Calculated properties

formula; symmetry; case; theory; result; measured
CoNiAl; I4mm; -; PET-OMat-S (machine-learned potential); B0 161 GPa; -
CrF6Nb; I4/mmm; (001) biaxial strain, ε = +1.5%; PBE+U; "largest local magnetic moment (spin contribution) 3.612 μB; elastic strain energy 5.265 meV per atom; average in-plane stress (tensile positive) 3.082 GPa"; -
N2OSiTi; Cc; +2.4% biaxial strain parallel to (001), zero out-of-plane strain; RPBE; calculated energy band gap 2.4 eV; -
Al4Ni3; C2/m; -; PBEsol; "d_min(Ni–first shell) 2.375 Å; maximum distance from Ni to its first-shell neighbors 2.491 Å"; -
Al2C4W3Zr3; P-3m1; -; PET-OMat-S (machine-learned potential); atomic volume 14 Å3/atom; -
β-Si2Sr; I41/amd; +1.5% biaxial strain parallel to (001), zero out-of-plane strain; LDA (VWN); calculated energy band gap 0.0 eV; unstrained Si2Sr (P4132): band gap = 0.04 eV (infrared optical conductivity)
BrC2Y3; P-3m1; -; PBEsol; atomic volume 19 Å3/atom; -
cubic ZrO2; Fm-3m; at 6 GPa; r²SCAN+rVV10; atomic volume 11 Å3/atom; ZrO2 (Fm-3m) at ambient pressure: volume = 11.34 Å³/atom (diffraction)